rock-salt zinc oxide(001) surface (space group Fm-3m, cubic), 6.5 Å film
functional: HSE06@PBE
CBM depth below vacuum: 4.22 eV
experiment: ZnO (P63mc): electron affinity = 4.35 eV (approximate)

Co3B (tricobalt boride) (space group Pnma, orthorhombic)
functional: PET-OMat-S (machine-learned potential)
atomic volume: 9.4 Å3/atom
experiment: volume = 9.54 Å³/atom (diffraction)

ZnCu (space group R-3m, rhombohedral), Al_Zn defect, 1 in 16
functional: GGA-PBEsol
a-axis length: 2.616 Å
lattice constant c: 12.49 Å
average bond length at the dopant site (12 nearest neighbors): 2.600 Å
relative variation of the volume per atom: 0.268 %

ordered W0.5Mo0.5Te2 (space group Pmn21, orthorhombic)
functional: r2SCAN+rVV10
atomic volume: 26.2 Å3/atom

SnMnCu2(100) surface (space group Ama2, orthorhombic), 4.3 Å film
functional: GGA-PBE
remark: not the ground state
net spin moment: 0.96 μB/atom

Mg2PCl (space group P3m1, trigonal)
functional: HSE06@PBE
computed direct band gap: 2.556 eV

Ti2CoMgO6 (space group R3, rhombohedral)
functional: PET-OMat-S (machine-learned potential)
Voigt–Reuss–Hill shear modulus: 73.04 GPa
VRH Young's modulus: 190.8 GPa
Γ-point frequency of the computational cell's topmost phonon branch: 679.1 cm-1
energy relative to the composition-weighted average of CoTiO3 and MgTiO3 in their R-3 forms: 0.296 meV/atom
polycrystalline Poisson's ratio ν (Hill average): 0.306
longitudinal sound speed in the polycrystalline material: 7.776 km s⁻¹

Ga3AlAs4 (space group P3m1), (11-20) surface, 4.0 Å film
functional: r²SCAN
specific surface energy: 0.57 J/m²

Zr4CN3 (space group P4/mmm, tetragonal), V_Zr^{0} defect (site 3 of 3), under +2.4% of biaxial strain in the (001) plane, 32-atom cell
functional: r²SCAN
near-Fermi-level density of states (DOS, window half-width ≈ 0.4 eV): 0.254 states/eV per atom

zinc-blende boron arsenide(110) surface, 15.3 Å film
functional: RPBE
CBM depth below vacuum: 4.64 eV

CuCo2(001) surface (space group P2/m, monoclinic), 6.1 Å film
functional: rev-vdW-DF2
near-Fermi-level density of states (DOS, window half-width ≈ 0.2 eV): 1.042 states/eV per atom
spin polarization around the Fermi energy: -69.18 %
maximum local spin moment: 1.688 Bohr magnetons

ordered Sc0.6Ga0.4N (space group C2/m, monoclinic)
functional: PET-OMAD-S+D3(BJ) (machine-learned potential)
remark: without LO-TO splitting
highest Γ-point phonon frequency: 682 cm-1

B2 FeV(110) surface, 6.1 Å film
functional: PET-OMat-S (machine-learned potential)
specific surface energy: 2.43 J/m²

ordered In0.5Ga0.5Sb(11-20) surface (space group P3m1, trigonal), 9.1 Å film
functional: r²SCAN
remark: doubtful: it includes the strain energy of another functional's geometry
specific surface energy: 0.39 J/m²

Al2CS (space group R3m, rhombohedral), As_S defect, 1 in 7
functional: mBJ
computed maximum gap around the Fermi energy: 1.865 eV
computed energy of the lowest unoccupied state relative to the highest occupied state: 0.000 eV

ordered Ge0.5Si0.5O2 (space group P-421m, tetragonal), V_Si^{0} defect, 24-atom cell, from the pure elements
functional: GGA-PBEsol
defect formation energy: 14.41 eV

PtNi3Al4 (space group C2/m), Ir substituting for Pt, 1 in 4
functional: GGA-PBEsol
near-Fermi-level density of states (DOS, window half-width ≈ 0.4 eV): 0.403 states/eV per atom

Fe2CaPAs(100) surface (space group I4mm, tetragonal), 7.7 Å film
functional: MACE-MPA-0 (machine-learned potential)
specific surface energy: 1.47 J/m²

HgPSe3 (space group C2/c, monoclinic)
functional: r2SCAN+D3(BJ)
a-axis length: 6.573 Å
cell parameter along the b axis: 11.45 Å
lattice constant c: 13.69 Å
mass density: 6.104 g/cm3
average nearest-neighbor distance: 2.267 Å
angle between the a and c axes of the conventional cell: 98.28 °
experiment: a = 6.545, b = 11.377, c = 13.61 Å (X-ray diffraction, on the paper's own axes), density = 6.15 g/cm³ (monoclinic, calculated from X-ray cell)

ferroelectric lithium tantalate (space group R3c, rhombohedral), V_O^{0} defect, 40-atom cell
functional: GGA-PBE
computed maximum gap around the Fermi energy: 2.981 eV
computed energy of the lowest unoccupied state relative to the highest occupied state: 0.606 eV
experiment: undoped LiTaO3 (R3c): band gap = 4.7 eV

Mn3ZnF8 (space group P2/m)
functional: GGA-PBE
enthalpy of formation: -2.28 eV per atom

In2SeS (space group P3m1)
functional: PBE+D3(BJ)
a-axis length: 3.959 Å
lattice constant c: 16.32 Å
mass density: 5.106 g/cm3
average nearest-neighbor distance: 2.598 Å
average layer spacing d_avg: 8.162 Å

AlB2P3 (space group Cmc21)
functional: MACE-MPA-0 (machine-learned potential)
atomic volume: 14.2 Å3/atom

Pt4Os(10-11) surface (space group R-3m, rhombohedral), 4.8 Å film
functional: GGA-PBEsol
average nearest-neighbor distance: 2.551 Å
separation of the film's two opposite outermost atomic planes: 3.040 Å
shortest interatomic distance d_min: 2.523 Å

AlBP2 (space group C2/m), C substituting for P (next to 1 Al, 2 B and 1 P), 1 in 24
functional: r2SCAN+rVV10
energy of substitution: 2.09 eV

Ta2VN3 (space group P-62m), (10-11) surface, 4.8 Å film
functional: r²SCAN
remark: doubtful: it includes the strain energy of another functional's geometry
specific surface energy: 2.41 J/m²

WTaS2Se2 (space group P3m1, trigonal)
functional: PW91
near-Fermi-level density of states (DOS, window half-width ≈ 0.4 eV): 0.347 states/eV per atom

In3Sc3Y2N8 (space group Cmm2, orthorhombic)
functional: DFT-LDA
remark: doubtful
mh* (harmonic average over directions): 0.484 m_0

PbSb2O6-type calcium metaantimonate(11-20) surface (space group P-31m, trigonal), 5.3 Å film
functional: r²SCAN
valence band maximum below the vacuum level: 7.20 eV

NiTiSi4 (space group R-3m, rhombohedral)
functional: GGA-PBE
near-Fermi-level density of states (DOS, window half-width ≈ 0.4 eV): 0.367 states/eV per atom

Cu4Pt(10-11) surface (space group R-3m, rhombohedral), 6.7 Å film
functional: DFT-LDA
average nearest-neighbor distance: 2.430 Å
separation of the film's two opposite outermost atomic planes: 5.781 Å
shortest interatomic distance d_min: 2.397 Å

ZnSiAsSb (space group R3m, rhombohedral)
functional: GGA-PBEsol
atomic volume: 24.3 Å3/atom